Computed values

When LaYC2I2 (Cm) (+1.2% isotropic strain within the (001) plane) is calculated with PBE+D3(BJ), the lattice constant a is 7.472 Å, the lattice constant b is 4.017 Å, the lattice constant c is 10.47 Å, the density is 5.356 g/cm³, the mean distance to the nearest neighbour is 2.306 Å and the shortest distance from La to its first shell of neighbours is 2.498 Å.

We ran DFT (LDA) on Mn6IrNiN2 (P4/mmm) (at 2.5 GPa) and found that its lattice constant a is 3.648 Å, its lattice constant c is 7.286 Å, its density is 10.42 g/cm³, its mean distance to the nearest neighbour is 1.968 Å, its shortest distance from Ni to its first shell of neighbours is 2.579 Å and its longest distance from Ni to its first shell of neighbours is 2.582 Å.

When InAlSe3 (C2/m) is calculated with DFT-PBEsol, the lattice constant a is 16.33 Å, the lattice constant b is 3.931 Å, the lattice constant c is 7.654 Å, the density is 5.249 g/cm³, the mean distance to the nearest neighbour is 2.541 Å and the β of the conventional cell is 102.8 °.

When Cs3BrI2 (I4/mmm) (-0.75% isotropic strain within the (001) plane) is calculated with DFT-PBEsol, the lattice constant a is 5.279 Å, the lattice constant c is 22.50 Å, the density is 3.880 g/cm³, the mean distance to the nearest neighbour is 3.682 Å, the shortest distance from Br to its first shell of neighbours is 3.629 Å and the longest distance from Br to its first shell of neighbours is 3.733 Å.

When rocksalt SnSe is calculated with DFT-PBE, the lattice constant a is 6.057 Å, the density is 5.907 g/cm³, the mean distance to the nearest neighbour is 3.029 Å, the shortest distance from Sn to its first shell of neighbours is 3.029 Å and the longest distance from Sn to its first shell of neighbours is 3.029 Å. In the lab, it shows a = 6.02 Å (halite, 298 K). In the lab, SnSe (orthorhombic distorted rock salt, Pnma) shows a density of 6.18 g/cm³ (300 K).

We ran DFT-PBEsol on Cs3LuCl3Br3 (R3m) (under 1.5 GPa pressure) and found that its lattice constant a is 8.327 Å, its lattice constant c is 18.75 Å, its density is 4.070 g/cm³, its mean distance to the nearest neighbour is 2.853 Å, its shortest distance from Br to its first shell of neighbours is 2.686 Å and its longest distance from Br to its first shell of neighbours is 2.686 Å.

We ran DFT-PBEsol on Mg2AgCd (Fm-3m) and found that its lattice constant a is 6.713 Å, its density is 5.903 g/cm³, its mean distance to the nearest neighbour is 2.907 Å, its shortest distance from Cd to its first shell of neighbours is 2.907 Å and its longest distance from Cd to its first shell of neighbours is 2.907 Å.

When Rh2S3 (R-3c) (under 1.5 GPa pressure) is calculated with DFT (r2SCAN), the lattice constant a is 5.963 Å, the lattice constant c is 15.75 Å, the density is 6.203 g/cm³ and the mean distance to the nearest neighbour is 2.341 Å. Measurements on Rh2S3 (Pbcn) at ambient pressure find a density of 6.4 g/cm³ (298 K).

We ran DFT (r2SCAN) on Sr3Ti2RuO9 (P4/mmm) and found that its lattice constant a is 3.913 Å, its lattice constant c is 11.76 Å, its density is 5.568 g/cm³ and its mean distance to the nearest neighbour is 2.110 Å.

When VBi6P4 (P63mc) is calculated with DFT-PBE, the lattice constant a is 11.38 Å and the lattice constant c is 5.907 Å.

When CuCr2Se4 (Fd-3m) is calculated with DFT-PBEsol, the lattice constant a is 10.22 Å, the density is 6.010 g/cm³ and the mean distance to the nearest neighbour is 2.383 Å. Experimentally, it has a = 10.334 Å (spinel, ceramic) and a density of 5.818 g/cm³ (spinel, ceramic, X-ray density).

When ordered W0.5Mo0.5Pt (Pm) is calculated with DFT (r2SCAN), the lattice constant a is 5.605 Å, the lattice constant b is 4.488 Å, the lattice constant c is 5.607 Å, the density is 18.13 g/cm³, the mean distance to the nearest neighbour is 2.740 Å and the β of the conventional cell is 119.5 °.

When Ba3CoTa2O9 (C2/m) is calculated with PBE+U, the lattice constant a is 10.09 Å, the lattice constant b is 5.818 Å, the lattice constant c is 7.160 Å and the β of the conventional cell is 90.10 °.

We ran PBE+D3(BJ) on I-AuBr (I41/amd) and found that its lattice constant a is 7.030 Å, its lattice constant c is 9.073 Å, its density is 8.202 g/cm³, its mean distance to the nearest neighbour is 2.433 Å, its shortest distance from Br to its first shell of neighbours is 2.433 Å and its longest distance from Br to its first shell of neighbours is 2.433 Å. When it is measured, a = 6.94, c = 9.252 Å (diffraction). When AuBr (tetragonal) is measured, the density is 8.2 g/cm³ (298 K).

We ran DFT (r2SCAN) on TiGeSi2O8 (Immm) (+1% isotropic strain within the (100) plane) and found that its lattice constant a is 5.560 Å, its lattice constant b is 6.182 Å, its lattice constant c is 6.260 Å, its density is 4.702 g/cm³, its mean distance to the nearest neighbour is 1.818 Å and its shortest distance from O to its first shell of neighbours is 1.789 Å.

When HfSSe (P3m1) is calculated with PBE+D3(BJ), the lattice constant a is 3.655 Å, the lattice constant c is 29.63 Å, the density is 7.013 g/cm³ and the mean distance to the nearest neighbour is 2.588 Å.

When Cs2CuAsBr6 (P4/mmm) is calculated with DFT-PBEsol, the lattice constant a is 5.248 Å, the lattice constant c is 10.72 Å, the density is 4.970 g/cm³ and the mean distance to the nearest neighbour is 2.830 Å.

We ran DFT (r2SCAN) on SnSi5Ge6 (Pm) (+1.6% uniaxial strain along [100]) and found that its lattice constant a is 7.019 Å, its lattice constant b is 3.970 Å, its lattice constant c is 9.745 Å, its density is 4.250 g/cm³, its mean distance to the nearest neighbour is 2.416 Å and its shortest distance from Si to its first shell of neighbours is 2.376 Å.

When ordered Sn0.5Ge0.5Sb2Te4 (R-3m) (under 3 GPa pressure) is calculated with rev-vdW-DF2, the lattice constant a is 4.247 Å, the lattice constant c is 80.23 Å, the density is 6.753 g/cm³, the mean distance to the nearest neighbour is 3.005 Å, the shortest distance from Ge to its first shell of neighbours is 2.952 Å and the longest distance from Ge to its first shell of neighbours is 2.952 Å.

We ran rVV10 on Pb2TiSnO6 (P4mm) (-2% uniaxial strain along [110]) and found that its lattice constant a is 3.864 Å, its lattice constant c is 9.738 Å, its density is 7.734 g/cm³, its mean distance to the nearest neighbour is 2.065 Å, its shortest distance from Sn to its first shell of neighbours is 1.971 Å and its longest distance from Sn to its first shell of neighbours is 2.072 Å.

We ran DFT (r2SCAN) on KLaRu2O6 (I-42m) (+0.75% isotropic strain within the (001) plane) and found that its lattice constant a is 5.556 Å, its lattice constant c is 7.937 Å, its density is 6.453 g/cm³, its mean distance to the nearest neighbour is 2.105 Å, its shortest distance from Ru to its first shell of neighbours is 1.984 Å and its longest distance from Ru to its first shell of neighbours is 1.998 Å.

We ran DFT-PBEsol on GeSiCSn (Pmm2) and found that its lattice constant a is 3.237 Å, its lattice constant b is 3.970 Å, its lattice constant c is 5.552 Å, its density is 5.385 g/cm³ and its mean distance to the nearest neighbour is 2.114 Å.

When Cu2OSe (P-4m2) (-1.6% isotropic strain within the (001) plane) is calculated with DFT-PBE, the lattice constant a is 3.200 Å, the lattice constant c is 5.968 Å, the density is 6.033 g/cm³, the mean distance to the nearest neighbour is 2.096 Å, the shortest distance from Cu to its first shell of neighbours is 1.993 Å and the longest distance from Cu to its first shell of neighbours is 1.993 Å.

We ran DFT-PBE on Mn10Ge3Si3 (P-62m) and found that its lattice constant a is 7.018 Å and its lattice constant c is 4.885 Å.

When EuPrAg5Si (Cmcm) is calculated with PBE+U, the lattice constant a is 4.710 Å, the lattice constant b is 16.51 Å and the lattice constant c is 9.552 Å.

When Li2TaAsO6 (R3) (+2.4% isotropic strain within the (0001) plane) is calculated with DFT-PBE, the lattice constant a is 5.179 Å, the lattice constant c is 13.10 Å, the density is 5.986 g/cm³, the mean distance to the nearest neighbour is 1.918 Å, the shortest distance from Ta to its first shell of neighbours is 1.965 Å and the longest distance from Ta to its first shell of neighbours is 2.038 Å.

When Ni2Ga (P63/mmc) is calculated with DFT-PBEsol, the lattice constant a is 3.992 Å, the lattice constant c is 4.952 Å, the density is 9.091 g/cm³ and the mean distance to the nearest neighbour is 2.362 Å. As measured, it has a = 3.99, c = 4.97 Å (B8).

We ran DFT-PBE on ordered Sn0.5GeSi1.5N4 (Pm) (-1% strain applied along the [010] axis) and found that its lattice constant a is 7.871 Å, its lattice constant b is 3.037 Å, its lattice constant c is 8.003 Å, its density is 4.521 g/cm³, its mean distance to the nearest neighbour is 1.790 Å and its shortest distance from Sn to its first shell of neighbours is 1.974 Å.

When monoclinic LiYO2 (P21/c) (-2.4% isotropic strain within the (001) plane) is calculated with DFT-PBE, the lattice constant a is 6.098 Å, the lattice constant b is 5.984 Å, the lattice constant c is 6.395 Å, the density is 4.136 g/cm³, the mean distance to the nearest neighbour is 1.976 Å and the shortest distance from Li to its first shell of neighbours is 1.883 Å. When LiYO2 (P21/c) is measured, a = 6.116, b = 6.189, c = 6.197 Å (structure determination, on the paper's own axes). When unstrained LiYO2 (phase not stated) is measured, the density is 4.12 g/cm³.

When WGe2 (I4/mmm) (at 1.5 GPa) is calculated with DFT-PBEsol, the lattice constant a is 3.298 Å, the lattice constant c is 8.174 Å, the density is 12.30 g/cm³, the mean distance to the nearest neighbour is 2.672 Å, the shortest distance from Ge to its first shell of neighbours is 2.665 Å and the longest distance from Ge to its first shell of neighbours is 2.754 Å. Experiment gives WGe2 (I4/mmm) at ambient pressure a = 3.32, c = 8.192 Å (powder, diffraction). Experiment gives WGe2 (MoSi2 type, I4/mmm) at ambient pressure a density of 12.1 g/cm³ (X-ray density, Ge-rich limit of homogeneity range, X-ray powder diffraction).

When SnSi (F-43m) (-4.5% biaxial strain in the (111) plane) is calculated with DFT-PBEsol, the lattice constant a is 5.868 Å, the density is 4.841 g/cm³, the mean distance to the nearest neighbour is 2.530 Å, the shortest distance from Sn to its first shell of neighbours is 2.530 Å, the longest distance from Sn to its first shell of neighbours is 2.579 Å and the strain normal to the (111) plane is 2.437 %.

When TiTaAl4 (Imma) is calculated with DFT-PBEsol, the lattice constant a is 3.931 Å, the lattice constant b is 3.933 Å, the lattice constant c is 24.36 Å, the density is 5.939 g/cm³, the mean distance to the nearest neighbour is 2.708 Å and the shortest distance from Ta to its first shell of neighbours is 2.726 Å.